First-principles data

BiSbSe$_{2}$Te, isolated sheet, bilayer, one layer rotated by 180°, Se directly above Se | PBEsol+D3 | conduction band minimum below the vacuum level: 4.80 eV
cubic Laves phase ZrV$_{2}$ | r2SCAN | density of states within about 0.4 eV of the Fermi energy: 1.950 states/eV per atom
TiGaAl2As4 (P-4m2) | PET-OMat-S (machine-learned potential) | E$_{form}$: -0.35 eV per atom
Ga$_{4}$N$_{2}$AsP (P2$_{1}$), 2/2 SL | PBEsol | average distance between P and its 4 nearest neighbours: 2.305 Å | average distance between As and its 4 nearest neighbours: 2.382 Å
GaAlO$_{3}$ (Cm) | PBEsol | volume per atom: 10.0 Å^3/atom
HfZrSO (P$\bar{6}$m2), 2/2 SL | optB88-vdW | density of states within about 0.4 eV of the Fermi energy: 0.152 states/eV per atom
InGaPAs (Pmm2), 1/1 SL | PET-OMAD-S (machine-learned potential) | volume per atom: 24.0 Å^3/atom
GeGaSbTe$_{4}$, isolated sheet, bilayer, 0° twist, Te atop Te | rVV10 | density of states within about 0.2 eV of the Fermi energy: 0.676 states/eV per atom | interlayer binding energy E$_{b}$ of the two sheets: 0.336 J/m²
aluminum | PET-OMAD-S (machine-learned potential) | volume per atom: 16.2 Å^3/atom [experimental value: volume = 16.41 Å³/atom (diffraction)]
Zr$_{4}$CN$_{3}$ (C2/m) | vdW-DF-cx | E$_{form}$: -1.95 eV per atom
PtTe, isolated sheet, two monolayers in the same orientation, tellurium above platinum | LDA | work function: 4.71 eV
indium monotelluride, isolated sheet | PBE+D3(BJ) | E$_{form}$: -0.19 eV per atom
vanadium ditelluride, isolated sheet, two stacked monolayers, same orientation, tellurium over hollow sites | LDA | maximum spin magnetic moment on a single atom: 0.736 Bohr magnetons
WSeTe, isolated sheet | HSE06@PBE | theoretical energy gap: 1.93 eV
In2AlGaO6 (R3) | MACE-MPA-0 (machine-learned potential) | isotropic shear modulus μ (Hill approximation): 81.32 GPa | polycrystalline Young's modulus (Hill): 210.1 GPa | second-order elastic constant C$_{11}$: 320.3 GPa | second-order elastic constant C$_{12}$: 146.1 GPa | second-order elastic constant C$_{13}$: 91.98 GPa | second-order elastic constant C$_{33}$: 241.4 GPa
zinc oxide | rSCAN | theoretical energy gap: 1.17 eV [experimental value: band gap = 3.2 eV (bulk)]
LaSiGe (I$\bar{4}$m2), 1/1 SL | PBE | E$_{form}$: -0.67 eV per atom
Zr2MoWGe4Si4 (Pmc21), 2 + 2 superlattice | r2SCAN | mass density: 7.634 g/cm^3 | mean nearest-neighbor separation: 2.732 Å | a-axis length: 4.722 Å | unit cell dimension b: 9.519 Å | c: 8.373 Å | average distance between W and its 10 nearest neighbours: 2.758 Å
ZrSSe, isolated sheet, bilayer, one layer rotated by 180°, S directly above S | PBE+D3(BJ) | interlayer binding energy E$_{b}$ of the two sheets: 0.372 J/m²
WSSe, isolated sheet | PBE (remark: doubtful) | ionization potential (IP): 4.97 eV
ZrS2, sheet, two layers, parallel, S over a deeper S | optB88-vdW | interlayer binding energy E$_{b}$ of the two sheets: 0.381 J/m²
MoTe2, sheet, two layers, parallel, Te over Te | LDA | interlayer binding energy E$_{b}$ of the two sheets: 0.081 J/m²
Cd$_{2}$STe (P$\bar{4}$m2) | PBEsol | volume per atom: 29.3 Å^3/atom
Ba$_{2}$TaSnO$_{6}$ (P4/mmm), 1/1 SL | PBE (remark: doubtful) | density of states within about 0.4 eV of the Fermi energy: 0.131 states/eV per atom